1. SrAlSi in P-6m2, (11-20) surface, 10.6 Å film: r²SCAN density of electronic states g(E) within roughly 0.2 eV on either side of the Fermi level 0.398 states/eV per atom
2. Cu, (110) slab, 8.9-Å-thick slab: PET-OMat-S (machine-learned potential) surface energy γ 1.7 J m⁻² [experimental value: Cu (Fm-3m): mean surface energy = 1.72 J/m² (solid at melting point)]
3. TiMgO3, 2D sheet: WC conduction band minimum below the vacuum level 1.7 eV
4. PbFCl-type BaFI, (100) slab, 4.6-Å-thick slab: SevenNet-0+D3(BJ) (machine-learned potential) surface energy γ 0.3 J m⁻²
5. InSe in #160, 2D sheet, 3-layer-thick film: PBEsol+D3(BJ) conduction band minimum below the vacuum level 4.6 eV [experimental value: InSe (layered, R3m): electron affinity = 4.45 eV (few layers)]
6. HfGeO4 in #88, Zr at the Hf position, 1/4 substitution: r²SCAN substitutional energy 0.2 eV
7. IrLaSi3 in #107, Pd at the Ir position, 1/5 substitution: r²SCAN density of electronic states g(E) within roughly 0.4 eV on either side of the Fermi level 0.305 states/eV per atom
8. SnMg14Li in #38: r²SCAN density of electronic states g(E) within roughly 0.4 eV on either side of the Fermi level 0.369 states/eV per atom